First-principles data

| Compound | Space group | System | measured | Theory | Remark | Average volume per atom [Å3/atom] |
|---|---|---|---|---|---|---|
| AlB5N3Sb3 | C2 | - | - | PET-MAD-S 1.6+D3(BJ) (machine-learned potential) | - | 18.3 |
| ZrReS2Te2 | P-6m2 | at 0.5 gigapascals | - | r2SCAN+D3(BJ) | - | 22.6 |
| SnSi3O8 | C2/m | ε_[010] = -1%, uniaxial | - | rigid-ion Morse (force field) | - | 9.1 |
| ZnNi3O4 | R-3m | - | - | PET-OMat-S (machine-learned potential) | - | 9.6 |
| In2AlAsSb2 | Pm | - | - | CHGNet 0.3.0 (machine-learned potential) | - | 31.7 |
| VSn4S9Se | P3m1 | +1.2% biaxial strain in the (0001) plane | - | PBE+D3(BJ) | - | 21.9 |
| InGa3N4 | P-4m2 | +1.2% isotropic strain within the (001) plane | - | GFN1-xTB (tight binding) | - | 14.0 |
| SnSi4 | Cm | +0.5% biaxial strain in the (010) plane | - | PBE | - | 23.3 |
| Ge5STe4 | Cm | +1.2% isotropic strain within the (001) plane | - | PBEsol | - | 25.0 |
| C54 titanium disilicide | Fddd | +1.5% isotropic strain within the (010) plane | unstrained TiSi2 (Fddd): volume 14.14 Å³/atom (diffraction) | SevenNet-l3i5 (machine-learned potential) | - | 14.4 |
| AuB3O6 | C2 | - | - | PBE | - | 12.4 |
| SbAl2PAs2 | Cm | - | - | PBEsol | - | 24.9 |
| W2In2PC | Amm2 | - | - | MACE-MPA-0 (machine-learned potential) | - | 16.8 |
| FeGa2Te4 | P-42m | at 3 gigapascals | - | PBE | - | 28.8 |
| Ag6TeSe5 | P3m1 | ε_[0001] = +0.75%, uniaxial | - | PET-OMat-S (machine-learned potential) | - | 27.0 |
| Mo2SSe3 | P-6m2 | -0.5% isotropic strain within the (0001) plane | - | GFN1-xTB (tight binding) | doubtful: it relaxed to a cell whose proportions differ from the given one's by over 8% | 19.5 |
| WMoO6 | Amm2 | at 6 gigapascals | - | vdW-DF2 | - | 14.3 |
| Mg2HgZnO4 | P4mm | - | - | PBE | - | 11.8 |
| L12 LuAl3 | Pm-3m | - | - | rSCAN | - | 18.1 |
| InAgSi2O6 | I-42m | - | - | r2SCAN | - | 9.2 |
| ScInAl2As4 | P3m1 | -0.75% isotropic strain within the (0001) plane | - | PET-OMAD-S (machine-learned potential) | - | 25.1 |
| Zn6SeSTe4 | C222 | - | - | PET-MAD-S 1.6+D3(BJ) (machine-learned potential) | - | 25.4 |
| Cd4S3Se | C2/m | -1.5% isotropic strain within the (001) plane | - | PBE | - | 21.2 |
| Hf2Au | I4/mmm | - | volume 20.19 Å³/atom (diffraction) | PET-OMat-S (machine-learned potential) | - | 20.6 |